Simulation summary

## C, sheet, -3% uniaxial strain along a shortest lattice vector
LCBOP (force field) results
energy difference ΔE with respect to the unstrained lattice: 24.72 meV atom⁻¹
σ2D (uniaxial, tensile positive): -10.41 N/m

## RuCo (P3m1)
PBEsol results
lattice parameter a: 2.614 Å
c-axis length: 16.14 Å
density: 11.13 g cm⁻³
avg. NN distance rNN: 2.497 Å
shortest bond length from Co to its first coordination sphere: 2.424 Å
d_max from Co to its first coordination shell: 2.614 Å

## magnesium silicon nitride (MgSiN2) (P3m1)
PBEsol results
incompressibility: 159 GPa
lab value: MgSiN2 (Pna21): bulk modulus = 184 GPa (powder)

## In3Au (Fm-3m)
LDA results
remark: doubtful
mean Fermi speed: 11.40 10⁵ m/s

## 3R-copper aluminum dioxide
r²SCAN results
remark: doubtful: it includes the strain energy of another functional's geometry
ΔHf: -2.2 eV atom⁻¹

## ZrSiN2 (P4/mmm)
MACE-MPA-0 (machine-learned potential) results
ΔHf: -0.5 eV atom⁻¹

## Zr3Fe3Ge2Si10 (P2)
PBE results
lattice parameter a: 4.725 Å
lattice parameter b: 13.21 Å
c-axis length: 4.832 Å
β angle of the conventional unit cell: 118.5 degrees

## Al6N5P (P3m1)
PBEsol results
mean density of states in a window of roughly ±0.4 eV centred on EF: 0.096 states/eV per atom